Calculated properties

When Sn2YZn in P4/mmm is calculated with DFT-HSE06, the K_0 is 65 GPa.
We ran r2SCAN+D3(BJ) on PtLi2O3 in C2/m and found that its static relative permittivity is 16.
When YAg5Ba2Se5S in Cm is calculated with r2SCAN+rVV10, the orientationally averaged effective hole mass (harmonic average) is 0.588 m₀.
We ran HSE06+D3(BJ) on VWS3Se in P3m1 (+0.5% biaxial strain in the (0001) plane) and found that its computed bandgap is 0.0 eV.
When YRuIr in Imma (+3% biaxial strain in the (001) plane) is calculated with r2SCAN+SOC, the volume is 18 Å³/atom.
We ran DFT-HSE06 on NbTi3C4 in R-3m and found that its density of states N(E) averaged over approximately E_F ± 0.2 eV is 0.192 states/eV per atom, its shear modulus (VRH average) is 216.5 GPa, its polycrystalline Young's modulus (Hill) is 520.0 GPa, its C11 is 585.0 GPa, its C12 is 142.7 GPa and its C13 is 147.6 GPa. When Ti0.75Nb0.25C (alloy, Fm-3m) is measured, the Young's modulus is 497 GPa (nanoindentation).
When MgP4 in P2_1/c is calculated with M06-HF, the computed bandgap is 5.2 eV.
We ran DFT (LDA) on ZrSn3S8 in R-3m and found that its computed direct band gap is 0.355 eV.
We ran DFT-r2SCAN on ZnK4Sb2 in R-3m (+2% biaxial strain in the (10-10) plane) (remark: doubtful) and found that its mean high-frequency relative permittivity is 4.677 and its long-wavelength index of refraction (isotropic average) is 2.163.
When Pt3Nb in P4/mmm (on the lattice of MoPt3) is calculated with DFT-HSE06, the density of states N(E) averaged over approximately E_F ± 0.2 eV is 0.511 states/eV per atom and the average Fermi velocity is 8.225 10⁵ m/s.
We ran PET-OMAD-S (machine-learned potential) on Ti2Ta5Nb in I4/mmm and found that its K_0 is 153 GPa.
We ran DFT-r2SCAN on TiCuZnAl in Pmmm and found that its lowest optical-branch frequency at the BZ center (negative for an imaginary mode) is 138.6 cm⁻¹.